When a substitutional La impurity at the Ta site in MoTaN (P4/nmm, no. 129) (La doping level: 25%) is calculated with DFT (LDA), the N(E) within ~0.4 eV of E_F is 0.369 states/eV per atom. We ran DFT (LDA) on a substitutional Zn impurity at the Al site (6-fold site) in Al7Ag2Y3 (C2/m, no. 12) (1-in-21 replacement) and found that its N(E) within ~0.4 eV of E_F is 0.398 states/eV per atom. We ran r2SCAN+SOC on a neutral Zr monovacancy in Ga2PdPtZr2 (P-6m2, no. 187) (cell size N_atoms = 36) and found that its N(E) within ~0.4 eV of E_F is 0.600 states/eV per atom. When a neutral Hf monovacancy in Al3RuHf2 (R-3m, no. 166) (cell size N_atoms = 24) is calculated with DFT-PBEsol, the N(E) within ~0.4 eV of E_F is 0.730 states/eV per atom. When neutral Ti on the Au site (site 2 of 5) in Au9Ti (C2/m, no. 12) (cell size N_atoms = 30) is calculated with r2SCAN+SOC, the N(E) within ~0.4 eV of E_F is 0.449 states/eV per atom. When Ni4PtPdB2 (Amm2, no. 38) is calculated with r2SCAN+rVV10, the N(E) within ~0.4 eV of E_F is 0.708 states/eV per atom. We ran r2SCAN+SOC on CaSr3Ba3 (P63/m, no. 176) and found that its N(E) within ~0.4 eV of E_F is 1.480 states/eV per atom. We ran HISS on AuPd3La2As4 (P-4m2, no. 115) and found that its N(E) within ~0.4 eV of E_F is 0.272 states/eV per atom. We ran DFT-PBEsol on Be substituting for Ru in RuO2 (Pa-3) (1 in 8) and found that its N(E) within ~0.4 eV of E_F is 0.536 states/eV per atom. We ran DFT (r2SCAN) on a substitutional Mn impurity at the Fe site in NiPdFe2 (I4/mmm, no. 139) (1-in-16 replacement) and found that its N(E) within ~0.4 eV of E_F is 0.578 states/eV per atom, its spin polarisation of the electronic states near the Fermi level is -55.42 %, its cell spin magnetic moment is 56.42 μ_B and its max. atomic spin moment m_s is 3.719 μ_B. We ran DFT-PBEsol on TaHf2ScC4 (P2/m, no. 10) and found that its N(E) within ~0.4 eV of E_F is 0.157 states/eV per atom. We ran EV93 on a substitutional Na impurity at the Ca site in FeCaPN (P4/nmm, no. 129) (1-in-8 replacement) and found that its N(E) within ~0.4 eV of E_F is 0.334 states/eV per atom. We ran optPBE-vdW on a substitutional Ti impurity at the Nb site in ordered Ta0.5Nb0.5Ru2Rh (P4/mmm, no. 123) (1-in-4 replacement) and found that its N(E) within ~0.4 eV of E_F is 0.989 states/eV per atom. When Ga2Zn2LaCa2 (R-3m, no. 166) is calculated with DFT-PBEsol, the N(E) within ~0.4 eV of E_F is 0.561 states/eV per atom. When RhPd3Y2Ge4 (C222, no. 21) is calculated with DFT (r2SCAN), the N(E) within ~0.4 eV of E_F is 0.478 states/eV per atom. We ran DFT-PBEsol on a neutral Ge monovacancy (4-fold site) in NiPt4Ba2Ge3 (P-4m2, no. 115) (cell size N_atoms = 30) and found that its N(E) within ~0.4 eV of E_F is 0.708 states/eV per atom. We ran rev-vdW-DF2 on a neutral Ga monovacancy (next to 6 Mg and 3 Sc) in GaScMg (P31m, no. 157) (cell size N_atoms = 27) and found that its N(E) within ~0.4 eV of E_F is 0.492 states/eV per atom. We ran DFT-PBEsol on a neutral Co monovacancy (next to 11 Co and 1 Ti) in Co8Ti (I4/mmm, no. 139) (cell size N_atoms = 27) (remark: doubtful) and found that its N(E) within ~0.4 eV of E_F is 1.166 states/eV per atom, its spin polarisation of the electronic states near the Fermi level is -55.50 %, its cell spin magnetic moment is 30.72 μ_B and its max. atomic spin moment m_s is 1.553 μ_B. When Mn substituting for Sn (site 1 of 2) in SnGe (P-4m2) (1 in 16) is calculated with vdW-DF-cx, the N(E) within ~0.4 eV of E_F is 0.203 states/eV per atom, the spin polarisation of the electronic states near the Fermi level is 10.35 %, the cell spin magnetic moment is 3.941 μ_B and the max. atomic spin moment m_s is 3.651 μ_B. When a substitutional Fe impurity at the Si site in Ni2HfSi2 (I4/mmm, no. 139) (1-in-10 replacement) is calculated with hybrid DFT (HSE06), the N(E) within ~0.4 eV of E_F is 0.337 states/eV per atom, the spin polarisation of the electronic states near the Fermi level is -8.88 %, the cell spin magnetic moment is 6.818 μ_B and the max. atomic spin moment m_s is 3.269 μ_B. We ran r2SCAN+D3(BJ)-ATM+SOC on a substitutional P impurity at the N site in Hf6N2O (P-31m, no. 162) (1-in-6 replacement) and found that its N(E) within ~0.4 eV of E_F is 0.572 states/eV per atom. When a substitutional Y impurity at the Ag site in L12 AgPt3 (Pm-3m, no. 221) (Y doping level: 12.5%) is calculated with hybrid DFT (HSE06), the N(E) within ~0.4 eV of E_F is 0.665 states/eV per atom. We ran DFT (r2SCAN) on a substitutional Hf impurity at the Y site in NiZnYGe2 (I-4m2, no. 119) (1-in-5 replacement) and found that its N(E) within ~0.4 eV of E_F is 0.228 states/eV per atom. We ran DFT-PBEsol on Bi substituting for Ge (site 3 of 4) in W5Ge4Si6 (I4mm) (12.5% Bi) and found that its N(E) within ~0.4 eV of E_F is 0.220 states/eV per atom. When a neutral As monovacancy in Ni4ScAs2 (P42/mnm, no. 136) (cell size N_atoms = 28) is calculated with DFT (r2SCAN), the N(E) within ~0.4 eV of E_F is 0.766 states/eV per atom. We ran vdW-DF2 on a substitutional Cd impurity at the Ag site in ZnAgMg2Ba (I4mm, no. 107) (1-in-9 replacement) and found that its N(E) within ~0.4 eV of E_F is 0.653 states/eV per atom. When ordered MgIn0.5Ga0.5 (P4/mmm, no. 123) is calculated with DFT (r2SCAN), the N(E) within ~0.4 eV of E_F is 0.360 states/eV per atom. We ran v2-sregTM on CoMnGe (P63/mmc, no. 194) and found that its N(E) within ~0.4 eV of E_F is 0.719 states/eV per atom, its spin polarisation of the electronic states near the Fermi level is -10.00 % and its max. atomic spin moment m_s is 2.687 μ_B. Experiment gives it an ordered moment of 2.4 μB (hexagonal Ni2In-type, for Mn, NMR). When a substitutional As impurity at the S site (site 2 of 2) in W3TaS2Se6 (P3m1, no. 156) (1-in-6 replacement) is calculated with r2SCAN+D3(BJ), the N(E) within ~0.4 eV of E_F is 0.290 states/eV per atom. When a substitutional Pb impurity at the Si site (5-fold site) in Mg5Si3 (I4/mcm, no. 140) (Pb doping level: 16.7%) is calculated with DFT (r2SCAN), the N(E) within ~0.4 eV of E_F is 0.332 states/eV per atom. We ran DFT-PBEsol on a neutral N monovacancy in SnSc4N2S (P-6m2, no. 187) (cell size N_atoms = 32) and found that its N(E) within ~0.4 eV of E_F is 0.412 states/eV per atom. We ran DFT (LDA) on a neutral Hf monovacancy in ZrHfCS (P63mc, no. 186) (cell size N_atoms = 32) and found that its N(E) within ~0.4 eV of E_F is 0.259 states/eV per atom.